Computed values

Formula  Space group  Case  lab value  Theory  Remark  Result
tetragonal Sr₂ZrNbO₆  No. 123  -  -  LDA  -  density of states within about 0.2 eV of the Fermi energy 0.207 states/eV per atom
rhombohedral MgSnAs₂  No. 160  -0.75% uniaxial strain parallel to [112̄0]  -  PBEsol  doubtful: the k-mesh, or the interpolation on it, may be too coarse  density of states within about 0.2 eV of the Fermi energy 0.074 states/eV per atom
tetragonal NdMn₂Si₂  No. 139  -1% uniaxial strain parallel to [001]  unstrained NdMn2Si2 (I4/mmm): ordered moment = 2.83 μB (for Nd, 1.6 K, neutron diffraction)  PBEsol  -  density of states within about 0.2 eV of the Fermi energy 1.554 states/eV per atom; spin polarisation near the Fermi level 57.56 %; largest local spin magnetic moment μ_spin 2.854 μ_B; total energy per atom referenced to zero strain 0.675 meV atom⁻¹; tension-positive uniaxial stress -1.335 GPa
hexagonal Ti₃Co₃Ge₂Si  No. 189  (0001) biaxial strain, ε = -0.5%  -  PBEsol  doubtful: the average over energy may be far from the value at the Fermi level itself, and can even change the other way  density of states within about 0.2 eV of the Fermi energy 0.816 states/eV per atom
hexagonal SrSi₂  No. 191  -  -  PBE+D3(BJ)  doubtful  density of states within about 0.2 eV of the Fermi energy 0.556 states/eV per atom
rhombohedral Zr₄CN₃  No. 166  (101̄0) biaxial strain, ε = +0.75%  -  PBE  -  density of states within about 0.2 eV of the Fermi energy 0.298 states/eV per atom
Cu2CdPbO4  P4mm  -  -  rev-vdW-DF2  -  density of states within about 0.2 eV of the Fermi energy 0.285 states/eV per atom; spin polarisation near the Fermi level -5.67 %
CaHgAs  P63/mmc  -  -  rSCAN  -  density of states within about 0.2 eV of the Fermi energy 0.378 states/eV per atom